First-principles data

compound; symmetry; system; functional; result; experiment
Ba2CrMnO6; P-3m1; -; GGA-PBE; "unit-cell parameter a 5.797 Å; lattice constant c 4.766 Å; crystallographic density D_x 5.719 g/cm3; avg. NN distance r_NN 2.119 Å; shortest Ba–neighbor distance in the first coordination shell 2.903 Å; distance from Ba to its farthest first-shell neighbor 3.034 Å"; -
CuCr2S4; Fd-3m, cubic; -; GGA-PBEsol; volume per atom 16 Å³/atom; volume 16.86 Å³/atom (diffraction)
LaYAl2O6; R32, rhombohedral; uniaxially strained by -0.8% along [0001]; GGA-PBE; "E(ε) − E(0) 0.740 meV atom⁻¹; uniaxial stress σ (positive in tension) -2.652 GPa"; -
WMoO6; P21/m, monoclinic; under biaxial strain of +1% in the (001) plane; rev-vdW-DF2; volume per atom 13 Å³/atom; -
RhCo; P-6m2, hexagonal; -; GGA-PBEsol; "DOS near E_F (about ±0.4 eV) 1.260 states/eV per atom; degree of spin polarisation around E_F -16.77 %; maximum local spin moment 1.785 Bohr magnetons; energy relative to the P63/mmc ordering -7.584 meV atom⁻¹"; -
TiWAl2Co2; C2221, orthorhombic; -; AM05; magnetic moment per atom 0.0 μB per atom; -
HfWSe4; Pc; -; r2SCAN meta-GGA; DOS near E_F (about ±0.4 eV) 0.445 states/eV per atom; -
Y2ScGaN4; R-3m, rhombohedral; uniaxially strained by -3% along [1-100]; r2SCAN meta-GGA; "hole effective mass m_h* harmonically averaged over directions 0.623 m_0; E(ε) − E(0) 7.890 meV atom⁻¹; uniaxial stress σ (positive in tension) -6.953 GPa"; -